First-principles data

- MgAu<sub>3</sub> (P6<sub>3</sub>/mmc, No. 194): r²SCAN+SOC (remark: doubtful) density of states at the Fermi level 0.264 states/eV per atom
- In3AlN4 (Cm): DFT (LDA) calculated band gap 0.39 eV
- cubic perovskite BiAlO3 (Pm-3m), at 6 GPa: DFT-PBEsol lattice constant a 3.720 Å, density 9.163 g/cm³, mean distance to the nearest neighbour 2.014 Å, shortest distance from Bi to its first shell of neighbours 2.630 Å, longest distance from Bi to its first shell of neighbours 2.630 Å, change in volume -2.719 %; vs measured: BiAlO3 (perovskite, R3c) at ambient pressure: density = 8.201 g/cm³ (from unit-cell volume)
- Mg<sub>3</sub>CdZn<sub>2</sub>Te<sub>6</sub> (Pm, No. 6): SevenNet-l3i5 (machine-learned potential) energy of formation -0.67 eV/atom
- FeLi<sub>3</sub> (Pm-3m, No. 221): optB88-vdW density of states within about 0.2 eV of the Fermi level 1.354 states/eV per atom, mean Fermi velocity 1.847 10⁵ m/s, spin polarisation near the Fermi level -72.27 %, largest spin moment on one atom 2.866 μB
- Sn8SSe4Te3 (Pm): r²SCAN+rVV10 (remark: doubtful) mean electron mass 0.19 m_e
- cristobalite-type boron phosphate: DFT-PBE bulk modulus 58 GPa; vs measured: bulk modulus = 56 GPa (powder, high-pressure X-ray diffraction)
- A15 Nb<sub>3</sub>Pt: PET-OMat-S (machine-learned potential) lowest optical phonon at the zone centre (negative if imaginary) 104.4 cm⁻¹
- Hf<sub>2</sub>ZrTiO<sub>8</sub> (Cm, No. 8), -2% biaxial strain in the (010) plane: DFT (r2SCAN) longest distance from Ti to its first shell of neighbours 2.035 Å, strain normal to the (010) plane 1.444 %
- CsAgH<sub>2</sub> (R-3m, No. 166): PBE+SOC (remark: doubtful: it includes the strain energy of another functional's geometry) energy of formation 0.25 eV/atom
- HfMoS<sub>3</sub>Te (P3m1, No. 156), +2% biaxial strain in the (0001) plane, other dimensions held: optB88-vdW calculated band gap 0.00 eV
- rutile VO2 (P42/mnm): DFT-PBEsol lattice constant a 4.540 Å, lattice constant c 2.807 Å, density 4.763 g/cm³, mean distance to the nearest neighbour 1.907 Å; vs measured: a = 4.555, c = 2.851 Å (rutile, metallic phase, above transition temperature), density = 4.65 g/cm³ (C4 (rutile type))
- WMoS<sub>2</sub>Se<sub>2</sub> (Pm, No. 6), +3% biaxial strain in the (001) plane: r²SCAN+D3(BJ) longest distance from W to its first shell of neighbours 2.546 Å, strain normal to the (001) plane -1.607 %
- ordered Ga<sub>0.2</sub>Al<sub>0.8</sub>P (I-4m2, No. 119): DFT-PBE static permittivity 10.9
- LiBeAs (P4/nmm, No. 129), -1% uniaxial strain along [100]: DFT (LDA) volume 13.6 Å³/atom; vs measured: unstrained LiBeAs (P4/nmm): volume = 14.57 Å³/atom (diffraction)
- Mn<sub>3</sub>CuZn<sub>4</sub> (Im-3m, No. 229): DFT-PBE lattice constant a 6.021 Å, density 7.455 g/cm³, mean distance to the nearest neighbour 2.607 Å
- CoAg<sub>3</sub>Cu<sub>2</sub> (P4mm, No. 99), at 1.5 GPa: DFT-PBE density of states within about 0.2 eV of the Fermi level 0.729 states/eV per atom, spin polarisation near the Fermi level -58.09 %, largest spin moment on one atom 1.641 μB
- Bi<sub>3</sub>Sb (Pm, No. 6), +2.25% uniaxial strain along [001]: DFT-PBEsol volume 34.0 Å³/atom
- Rb2InCrF6 (Fm-3m): PBE+U net moment 0.00 μB/atom
- TaWMo2Se8 (Cm): DFT (LDA) energy of formation -0.68 eV/atom
- FeNiB<sub>2</sub> (Pmn2<sub>1</sub>, No. 31), +1% biaxial strain in the (001) plane: PET-OMAD-S (machine-learned potential) volume 7.8 Å³/atom
- VPd<sub>2</sub>Pb (Fm-3m, No. 225): DFT-PBE (remark: not the ground state) volume 17.6 Å³/atom
- YAlAs2 (P4/mmm), on the lattice of ScAlAs2: DFT-PBEsol (remark: doubtful) density of states within about 0.2 eV of the Fermi level 0.208 states/eV per atom
- LiNbO3 (P4/mbm): DFT-PBE (remark: doubtful: it includes the strain energy of another functional's geometry) energy relative to the Pm-3m structure -60.07 meV/atom
- ordered Sn<sub>0.3</sub>Ge<sub>0.4</sub>Si<sub>0.3</sub> (Cm, No. 8): GFN1-xTB (tight binding) volume 25.9 Å³/atom
- Al2PBi (R-3m), on the lattice of Al2PSb: LDA (VWN)+SOC density of states at the Fermi level 0.386 states/eV per atom, mean Fermi velocity 9.189 10⁵ m/s
- InGa<sub>2</sub>Al<sub>3</sub>As<sub>6</sub> (Cm, No. 8): DFT-PBEsol energy of formation -0.35 eV/atom
- CaGa<sub>2</sub>P<sub>2</sub> (P6<sub>3</sub>/mmc, No. 194), +2.4% biaxial strain in the (0001) plane: HSE06@PBE (remark: doubtful: the step to a band edge, which was taken from another method's bands, may not hold here) calculated band gap 0.60 eV
- SnFeGe (Ima2, No. 46), spins alternating (110) planes: DFT-PBE net moment 0.00 μB/atom
- GeSn<sub>3</sub>Zn<sub>2</sub>O<sub>6</sub> (P4mm, No. 99): rev-vdW-DF2 hole mass (harmonic mean over directions) 0.862 m_e
- GeHf2O6 (C222), +2% biaxial strain in the (100) plane: hybrid DFT (HSE06) calculated smallest direct gap 5.903 eV
- NbW<sub>3</sub>S<sub>8</sub> (Pmm2, No. 25): DFT (LDA) density of states within about 0.4 eV of the Fermi level 0.230 states/eV per atom